Within DFT (LDA), Fe(CN)₂ in P3̄1m is found to have a volume per atom of 11.6 Å^3/atom.
SrZnSi₂N₄ in P6₃22 was studied in DFT-r2SCAN, where its volume per atom equals 13.3 Å^3/atom.
Cs₃RuO₅ in Ibam was studied in DFT-r2SCAN, where its volume per atom equals 23.1 Å^3/atom.
Within optB86b-vdW, Cs₃TlTeS in P2₁/m is found to have a volume per atom of 40.6 Å^3/atom.
Within DFT-r2SCAN, LiY₂Ir₃ in P6₃/mmc is found to have a volume per atom of 17.4 Å^3/atom.
K₂HfS₃ in P6₃/mcm was studied in r2SCAN+rVV10, where its volume per atom equals 25.5 Å^3/atom.
Ba₂AsP₅ in Cm was studied in DFT-r2SCAN, where its volume per atom equals 25.2 Å^3/atom.
Within vdW-DF3-opt2, RaSr2I2Br4 in P-3m1 is found to have a volume per atom of 38.3 Å^3/atom.
Ca2CrNbO6 in P21/c was studied in r2SCAN+U, where its volume per atom equals 11.5 Å^3/atom.
Within DFT-r2SCAN, ZnPtO₂ in P4₂/mmc is found to have a volume per atom of 12.4 Å^3/atom.
Within DFT-r2SCAN, K2TlInI4 in Fmmm is found to have a volume per atom of 49.0 Å^3/atom.
Within DFT-r2SCAN, Li₃NbS₄ in I4̄2m is found to have a volume per atom of 21.8 Å^3/atom.
HgIn6Bi2 in R-3m was studied in DFT-r2SCAN, where its volume per atom equals 28.2 Å^3/atom.
Within DFT-PBE, Mn₃NiPd₂ in P4/mmm is found to have a volume per atom of 13.7 Å^3/atom.
KSrTiOsO6 in F-43m was studied in r2SCAN+rVV10, where its volume per atom equals 11.8 Å^3/atom.
Within r2SCAN+U, CsMoCl₄ in Cmcm is found to have a volume per atom of 33.1 Å^3/atom.
KLiFe₂O₄ in Ama2 was studied in DFT-r2SCAN, where its volume per atom equals 15.3 Å^3/atom.
Within DFT-r2SCAN, PaBeGe in I4₁md is found to have a volume per atom of 17.9 Å^3/atom.
Within r2SCAN+rVV10, Na₃Al₂Sn₂Bi in Cmcm is found to have a volume per atom of 26.4 Å^3/atom.
Within DFT-r2SCAN, Na₂Mn₂Si₂O₇ in C2 is found to have a volume per atom of 13.3 Å^3/atom. Measurements on Na2Mn2Si2O7 (P21/c) find a volume of 12.86 Å³/atom (diffraction).
Ba₂Mg₃CdSb₄ in C222 was studied in r2SCAN+rVV10, where its volume per atom equals 30.5 Å^3/atom.
NbReSe₄ in Cm was studied in r2SCAN+rVV10, where its volume per atom equals 21.5 Å^3/atom.
Sr₂OI₂ in Ibam was studied in DFT-PBE, where its volume per atom equals 32.9 Å^3/atom. As measured, it has a volume of 31.09 Å³/atom (173 K, diffraction).
CeIr₂B₂C in I4/mmm was studied in DFT-r2SCAN, where its volume per atom equals 12.7 Å^3/atom. Experiment gives it a volume of 12.79 Å³/atom (diffraction).
PbHgF₃ in C2/m was studied in DFT-HSE06, where its volume per atom equals 18.1 Å^3/atom.
CoO(OH) (cobalt oxyhydroxide) in P2₁/c was studied in r2SCAN+U+rVV10, where its volume per atom equals 7.8 Å^3/atom. Experimentally, CoO(OH) (P63/mmc) has a volume of 7.77 Å³/atom (diffraction).
Within DFT-r2SCAN, TeO₂ (tellurium dioxide) in P4₁2₁2 is found to have a volume per atom of 17.5 Å^3/atom. When TeO2 (P212121) is measured, the volume is 15.23 Å³/atom (diffraction).
Within r2SCAN+U, FeVO₄ (iron vanadate) in C222₁ is found to have a volume per atom of 21.0 Å^3/atom. As measured, FeVO4 (Cmcm) has a volume of 11.86 Å³/atom (diffraction).
Within DFT-r2SCAN, Ni₆ZnSn in P6̄m2 is found to have a volume per atom of 11.8 Å^3/atom.
Within r2SCAN+D4, Se₆Br₃Cl in P1 is found to have a volume per atom of 29.3 Å^3/atom.
Y₂Te₃ (yttrium(III) telluride) in Cmcm was studied in DFT-r2SCAN, where its volume per atom equals 32.4 Å^3/atom.
CrV₃O₈ in C2/m was studied in r2SCAN+U, where its volume per atom equals 9.8 Å^3/atom.